Simulation summary

Task: estimate the r2SCAN with HSE06 band edges result for a native selenium interstitial in tetragonal ordered BeTe₀.₆Se₀.₄ (I4̄m2) (under the most favorable growth conditions for the defect).
Answer: formation energy (EF = Eg/2) 3.52 eV

Q: What does DFT (r2SCAN) give for the (001) surface plane of tetragonal NdMn₂Si₂ (I4/mmm) (top layer half a plane of Nd, then Si)?
A: The outward relaxation of surface Nd atoms relative to the slab center is -0.22 Å.

Q: What does r2SCAN+rVV10 give for the (101̄) surface plane of monoclinic BaSrTiSe₄ (P2₁/m) (top layer Sr, then Se)?
A: The outward relaxation of surface Sr atoms relative to the slab center is -0.26 Å.

Q: What does r2SCAN with HSE06 band edges give for indium incorporated on the cadmium sublattice in tetragonal ordered Mg₀.₅Cd₀.₂₅Zn₀.₂₅O (I4̄2m) (remark: further charges may be stable)?
A: The (+1/0) CTL above the VBM is 2.92 eV and the (+1/0) CTL below the CBM is 0.07 eV.

Task: estimate the r2SCAN+U result for a random solid solution of VₓMn₁₋ₓO₂ (x = 0.75) (Pmma).
Answer: mean atomic volume 9.7 Å3/atom

Task: estimate the DFT (r2SCAN) result for the (010) surface of Y3Mg2RhIr2In (Amm2) (ending in Y over Ir).
Answer: specific surface energy 1.33 J/m²

Task: estimate the r2SCAN+U result for the (100) surface plane of schafarzikite-type NiSb₂O₄ (top layer SbO₂ (out of Sb₂O₂), then Sb (out of Sb₂O₂) and O, from the bulk band edges).
Answer: EA 4.37 eV

Q: What does DD-RSH-CAM give for the nickel interstitial in ferroelectric orthorhombic hafnia?
A: The (+4/+3) CTL above the VBM is 0.04 eV, the (+4/+3) CTL below the CBM is 7.15 eV, the (+3/+2) CTL above the VBM is 0.72 eV, the (+3/+2) CTL below the CBM is 6.47 eV, the (+2/+1) CTL above the VBM is 4.78 eV and the (+2/+1) CTL below the CBM is 2.41 eV.

Task: estimate the DFT (r2SCAN) result for the (110) surface plane of AuBe5-type ZrCu₅ (top layer 2 Cu, then ZrCu₃ and, on the other side, top layer ZrCu₃, then 2 Cu).
Answer: averaged surface energy E_surf 1.88 J/m² and average of the principal surface stresses (mean of both faces, tension positive) 1.9 N/m

Task: estimate the r2SCAN+U+rVV10 result for the (12-1) surface of AgCoF6 (P-1) (ending in 0.5 F (out of AgCoF2) over 0.5 F (out of 2 F), 0.5 F (out of 2 F), half a plane of AgCoF2, 1.5 F (out of 2 F), 1.5 F (out of 2 F), AgCoF1.5 (out of AgCoF2) and 2 F).
Answer: outward relaxation of surface F atoms relative to the slab center -0.07 Å

Task: estimate the DD-RSH-CAM result for a missing oxygen atom in wolframite-type scandium niobate (Wyckoff site 4g, x = 0.28, y = 0.39, z = 0.06) (remark: further charges may be stable).
Answer: emission linewidth at 300 K for hole capture by the +1 charge state 0.71 eV

Task: estimate the hybrid DFT (HSE06) result for the hydrogen-strontium pair (Hᵢ–Sr(La)) in hexagonal lanthana (P3̄m1) (remark: shallow levels aren't counted).
Answer: minimum stable charge -2 e

Q: What does DFT (r2SCAN) give for the (010) surface plane of monoclinic BaBi₂B₄O₁₀ (P2₁/c) (top layer half a plane of O, then O, BaBO₂, B, BO, Bi, O, Bi, BO, 2 O, 2 O, BO, Bi, O, Bi, BO, B, BaBO₂, O and 4 O, from the bulk band edges)?
A: The VBM depth below vacuum is 6.48 eV.

Task: estimate the r2SCAN with HSE06 band edges result for nitrogen incorporated on the selenium sublattice in rhombohedral ordered ZnSe₀.₂₅S₀.₇₅ (R3m) (under the most favorable growth conditions for the defect).
Answer: formation energy (EF = Eg/2) 1.19 eV

Q: What does DFT (r2SCAN) give for the (0001) surface plane of rhombohedral thorium(IV) nitride (Th₃N₄) (R3̄m) (top layer N, then Th)?
A: The specific surface energy is 1.10 J/m².

Q: What does DFT (r2SCAN) give for the indium-bismuth pair (In(Ge)–Bi(Ge)) in diamond-cubic germanium (Fd3̄m)?
A: The association energy (Bi(Ge)⁺¹ + In(Ge)⁻¹ → (Bi(Ge)–In(Ge))⁰, positive means attraction) is 0.39 eV.

Q: What does DFT (r2SCAN) give for the (0001) surface plane of hexagonal YV₆Sn₆ (P6/mmm) (top layer Sn, then 3 V)?
A: The vacuum work function is 4.92 eV.

Q: What does DFT (r2SCAN) give for the (114) surface plane of tetragonal ordered Hf₀.₅Zr₀.₅O₂ (I4₁/a) (top layer 4 O, then HfZr)?
A: The occupied surface-state energy relative to the VBM is 1.05 eV and the half the trace of the surface stress tensor (tensile positive) is 4.2 N/m.

Q: What does r2SCAN with HSE06 band edges give for δ′-strontium metasilicate (remark: only lower bounds)?
A: The Fermi-level limit for hole doping measured upward from the top of the valence band is 1.19 eV and the EC − EF at the n-type dopability limit is 0.99 eV.

Q: What does DFT (r2SCAN) give for columbite copper niobate?
A: The mean atomic volume is 11.3 Å3/atom.
Experimentally, it has a volume of 11.26 Å³/atom (diffraction).

Task: estimate the r2SCAN+rVV10 with HSE06 band edges result for a missing hydrogen atom in triclinic C₁₆H₁₄CuIN₂S₃ (P1̄) (2i, frac. coords. 0.18 0.92 0.2, atomic μ fixed by the host's decomposition phases) (remark: further charges may be stable).
Answer: formation energy (EF = Eg/2) 2.36 eV

Q: What does DFT (r2SCAN) give for the (001) surface plane of tetragonal Sr₃Sc₂O₅Te (P4/mmm) (top layer half a plane of Te, then Sr)?
A: The unoccupied surface-state depth (Ec − Ess) is 0.92 eV and the half the trace of the surface stress tensor (tensile positive) is 0.5 N/m.

Q: What does DFT (r2SCAN) give for the vacancy-tantalum pair (v(S)–Ta(Mo)) in molybdenite (molybdenum disulphide) (P6₃/mmc)?
A: The (−1/−2) CTL above the VBM is 1.14 eV.

Task: estimate the r2SCAN+rVV10 with HSE06 band edges result for a native cadmium interstitial in rhombohedral ordered Mg₀.₅Cd₀.₅Te (R3m) (remark: further charges may be stable).
Answer: number of unpaired electrons (q = +2) 0.00, number of unpaired electrons (q = +1) 1 and number of unpaired electrons (q = 0) 0.00